First-principles data

We ran r²SCAN+rVV10 on a Ti₄CrFe₂Ni(11-20) slab (#160) (4.2 Å thick) (remark: doubtful) and found that its vacuum work function is 4.31 eV.
We ran SevenNet-0 (machine-learned potential) on KMg₃ZnAsO₃ (#38) and found that its arithmetic mean of the Voigt and Reuss shear moduli is 21.51 GPa, its Young's modulus (Voigt–Reuss–Hill average) is 56.78 GPa and its maximum zone-centre phonon frequency ω_max of the modelled cell is 582.4 cm-1.
When a neutral Ga antisite on the P site (Ga_P) (next to 3 Al and 1 Ga) in GaAlNP (#156) (32-atom supercell at +0.8% equibiaxial strain parallel to (0001), pure elements as reservoirs) is calculated with r2SCAN (remark: doubtful), the formation energy is 2.77 eV.
When a neutral vacant C site (Va_C) (site 2 of 2) in SnC (#186) (Sn-rich limit, 32-atom supercell) is calculated with PBEsol (remark: doubtful), the formation energy is 1.73 eV.
When NaCl is calculated with PBE, the calculated bandgap energy is 5.20 eV. As measured, it has a band gap of 8.5 eV (NaCl type).
When Ta₅NbC₆ (#47) is calculated with PBEsol, the lattice parameter a is 3.142 angstrom, the length of lattice vector b is 4.447 angstrom, the lattice parameter c is 9.427 angstrom, the mass per unit volume is 13.49 g cm⁻³, the mean nearest-neighbour distance is 2.217 angstrom and the average distance from Ta to its 6 nearest neighbors is 2.221 angstrom.
We ran revPBE on Pt3Ga (R-3m) and found that its calculated bandgap energy is 0.00 eV.
We ran PBE on TiSi (#65) and found that its average DOS within approximately ±0.4 eV of the Fermi level is 0.621 states/eV per atom.
When the (010) surface of Al2GaP2As (Imm2) (11.7 Å film) is calculated with HSE06@PBE, the calculated bandgap energy is 1.69 eV.
When MgHfB₄ (#47) is calculated with PBEsol, the bulk elastic modulus is 207 GPa.
When alpha-PbO2-type SnO₂ is calculated with PBEsol, the calculated bandgap energy is 0.89 eV. In experiments on SnO2 (Pbcn), the band gap is 3.74 eV (film, optical transmission).
We ran PBEsol on a neutral Zn antisite on the Si site (Zn_Si) (site 2 of 2) in ZnSiO₃ (#44) (30-site supercell) and found that its mean outward displacement of first-shell atoms from the defect site is 0.169 angstrom and its maximum displacement of a host atom from its unrelaxed position is 0.231 angstrom.
We ran PET-OMat-S (machine-learned potential) on a neutral N vacancy (next to 3 Si) in ZrSi5N8 (I-4) (28-atom cell, from the pure elements) and found that its formation energy is 4.30 eV.
When a thin (001)-oriented layer of SrTe (ca. 13 Å thick) is calculated with PBE, the electron affinity χ is 2.64 eV.
We ran SevenNet-0 (machine-learned potential) on a HfTiCSi(100) slab (#31) (4.6 Å thick) and found that its surface energy σ is 2.21 J m⁻².
When a neutral vacant C site (Va_C) (site 3 of 3) in Ta₃Ti₂C₅ (#12) (30-site supercell) is calculated with PBEsol, the mean outward displacement of first-shell atoms from the defect site is 0.084 angstrom and the maximum displacement of a host atom from its unrelaxed position is 0.088 angstrom.
We ran PBE on a sheet of Bi2Sb2TeSe5 and found that its IP is 5.64 eV.
When a BAl₂P₂As(100) slab (#44) (9.2 Å thick) is calculated with PBE+D3(BJ) (remark: doubtful: it includes the strain energy of another functional's geometry), the surface energy σ is 1.13 J m⁻².
When an InAlPSb(11-20) slab (#160) (8.6 Å thick) is calculated with r2SCAN, the electron affinity χ is 3.92 eV.
We ran PBE+SOC on a GeTe(100) slab (#62) (12.0 Å thick) and found that its IP is 4.16 eV.
When a marcasite-type RuSb₂(010) slab (6.7 Å thick) is calculated with LDA, the vacuum work function is 4.82 eV.
We ran PET-OMat-S+D3(BJ) (machine-learned potential) on In₄AsSb₂P (#6) and found that its arithmetic mean of the Voigt and Reuss shear moduli is 20.24 GPa, its Young's modulus (Voigt–Reuss–Hill average) is 53.31 GPa, its maximum zone-centre phonon frequency ω_max of the modelled cell is 285.5 cm-1, its energy relative to the composition-weighted average of In₄AsSb₃ and In₄AsP₃ in their Amm2 forms is 28.71 meV per atom, its Poisson's ratio (Hill) is 0.317 and its empirically estimated Vickers hardness is 3.056 GPa.
We ran MACE-MPA-0+D3(BJ) (machine-learned potential) on Na₄Zn₂SnGeO₈ (#2) and found that its polycrystalline transverse sound velocity is 3.530 km/s and its Debye temperature from elastic constants is 523.9 K.
When TiMoSi (Ima2) is calculated with r²SCAN+D3(BJ)-ATM, the average DOS within approximately ±0.4 eV of the Fermi level is 0.699 states/eV per atom.